Computed values

monoclinic As$_{4}$NbS$_{4}$Ta$_{3}$ [Pm, #6] by BEEF-vdW -> ΔH$_{f}$ -0.48 eV atom⁻¹
tetragonal AgPdZn [I4mm, #107] by HSE12s (remark: doubtful: it relaxed to a cell whose proportions differ from the given one's by over 8%) -> compression modulus 104 GPa
orthorhombic AlCd$_{3}$Zn$_{2}$ [Cmmm, #65] by r²SCAN -> N(E) within ~0.2 eV of E$_{F}$ 0.273 states/eV per atom
rhombohedral CoNiPt$_{2}$Si$_{2}$ [R3m, #160], +1.5% biaxial strain in the (0001) plane, other dimensions held by HSE06 -> calculated band-gap energy 0.00 eV
beta-molybdenum digermanide [I4/mmm, #139], +1.5% shear strain between [001] and [100] by HSE12 -> lowest zone-center optical phonon frequency (negative if imaginary) 189.2 cm^-1
orthorhombic Ag$_{2}$CuTa$_{4}$ [Cmmm, #65] by PBEsol (remark: without LO-TO splitting) -> ω$_{max}$(Γ) 317 cm^-1
Sn5Si3C2 [R3m] by PBEsol (remark: without LO-TO splitting) -> ω$_{max}$(Γ) 734 cm^-1
CaMgIn2 [Fm-3m] by PET-OMAD-S (machine-learned potential) -> ΔH$_{f}$ -0.34 eV atom⁻¹
3C-aluminum nitride, +2% biaxial strain in the (001) plane by optB88-vdW -> average volume per atom 10.9 Å³/atom; vs expt.: unstrained AlN (P63mc): volume 10.43 Å³/atom (diffraction)
orthorhombic NbO$_{4}$Ru [Cmmm, #65] by HSE06 -> G$_{Hill}$ 97.44 GPa, isotropic Young's modulus in the Voigt–Reuss–Hill (VRH) scheme 260.1 GPa, Poisson's ratio (Voigt–Reuss–Hill average) 0.335, longitudinal acoustic velocity (polycrystalline average) 7.790 km/s, transverse acoustic velocity v$_{T}$ in polycrystalline form 3.883 km/s, elastic Debye temperature θ$_{D}$ 582.4 K
Cs3RbLi2P2 [Pm] by r²SCAN+SOC -> calculated minimum direct band gap 1.407 eV
tetragonal RuSn$_{2}$ [I4/mcm, #140], -2% biaxial strain in the (110) plane by r²SCAN -> N(E) within ~0.2 eV of E$_{F}$ 0.628 states/eV per atom, strain energy per atom 13.15 meV per atom, average of the two in-plane principal stresses (tension taken as positive) -5.550 GPa